BaSrDyTaO6 (F-43m) was studied in SevenNet-l3i5 (machine-learned potential), where its volume equals 15 Å³/atom. Within DFT-PBEsol, AgCu2Al (P3m1) (at 2.5 GPa) is found to have a volume of 13 Å³/atom. WMoSi4 (Cmme) ((010) biaxial strain, ε = -2%) was studied in CHGNet 0.3.0 (machine-learned potential), where its volume equals 13 Å³/atom. Within PET-OMAD-S (machine-learned potential), InBSb2 (P-4m2) (-1% biaxial strain in the (001) plane) is found to have a volume of 25 Å³/atom. Zr2TiSiO8 (Cmmm) was studied in rigid-ion Morse (force field), where its volume equals 11 Å³/atom. Within rev-vdW-DF2, BaTaO3 (Pm-3m) (+2% biaxial strain in the (111) plane) is found to have a volume of 14 Å³/atom. Sr2HgB2O6 (R-3m) was studied in MACE-MPA-0 (machine-learned potential), where its volume equals 14 Å³/atom. Within PET-OMAD-S+D3(BJ) (machine-learned potential), bismuth disulfide (BiS2) (C2/m) is found to have a volume of 22 Å³/atom. Within PET-MAD-S 1.6+D3(BJ) (machine-learned potential), Na2SrSnO4 (P-6m2) is found to have a volume of 16 Å³/atom. SnGeSi4N8 (Pm) ((001) biaxial strain, ε = +1.6%) was studied in GFN1-xTB (tight binding), where its volume equals 12 Å³/atom. Y2Sc4InN7 (R3m) ((11-20) biaxial strain, ε = +3%) was studied in PET-MAD-S 1.6 (machine-learned potential), where its volume equals 13 Å³/atom. Within DFT-PBE, GaAlO3 (Cm) (uniaxial strain ∥ [100]: +1.5%) is found to have a volume of 10 Å³/atom. Within DFT-PBEsol, Al4PAs2Sb (Pmm2) is found to have a volume of 24 Å³/atom. Within DFT-PBEsol, ErVO3 (Pm-3m) is found to have a volume of 11 Å³/atom. Zr3TiSnAl3 (Pm) was studied in PET-OMat-S (machine-learned potential), where its volume equals 19 Å³/atom. FeCo2Ni (P4/mmm) was studied in SevenNet-0 (machine-learned potential), where its volume equals 10 Å³/atom. Within PET-OMAD-S (machine-learned potential), layered perovskite Sr2MoO4 (P = 2 GPa) is found to have a volume of 14 Å³/atom. CdMgTe2 (P4/mmm) was studied in DFT-PBEsol, where its volume equals 26 Å³/atom. Within PET-OMat-S (machine-learned potential), vacancy-ordered double perovskite cesium hexachloroplatinate is found to have a volume of 33 Å³/atom. When Cs2PtCl6 (Fm-3m) is measured, the volume is 29.35 Å³/atom (diffraction). HfZrS4 (P21/m) was studied in CHGNet 0.3.0+D3(BJ) (machine-learned potential), where its volume equals 20 Å³/atom. Ga3AlAs4 (R3m) (+1.5% uniaxial strain along [1-100]) was studied in PET-OMat-S (machine-learned potential), where its volume equals 24 Å³/atom. Within PBE+D3(BJ), alpha-lithium aluminate is found to have a volume of 8 Å³/atom. In experiments on LiAlO2 (P41212), the volume is 10.52 Å³/atom (diffraction). B2AsPO8 (I-4) was studied in DFT-PBEsol, where its volume equals 11 Å³/atom. Cd3SeTe2 (P-3m1) was studied in DFT-PBE, where its volume equals 27 Å³/atom. Within DFT-PBEsol, NiW2 (Fm-3m) is found to have a volume of 16 Å³/atom. Within SevenNet-l3i5 (machine-learned potential), Ti4Co5Pt (P4/mmm) ((001) biaxial strain, ε = +3%) is found to have a volume of 14 Å³/atom. Within PET-MAD-S 1.6+D3(BJ) (machine-learned potential), BAl2NP2 (P3m1) is found to have a volume of 14 Å³/atom. Within DFT-PBEsol, Bi2Sb2P3Br3 (Cm) is found to have a volume of 29 Å³/atom. Within DFT-PBE, Sc4GaN5 (R-3m) is found to have a volume of 11 Å³/atom. KRuO4 (I41/a) (+1.5% biaxial strain in the (110) plane) was studied in SevenNet-0 (machine-learned potential), where its volume equals 18 Å³/atom. Experiment gives unstrained KRuO4 (I41/a) a volume of 17.03 Å³/atom (diffraction). GeTi3O8 (Pmmm) was studied in PET-OMAD-S (machine-learned potential), where its volume equals 10 Å³/atom. InB5N5P (P3m1) was studied in r2SCAN+D3(BJ), where its volume equals 10 Å³/atom.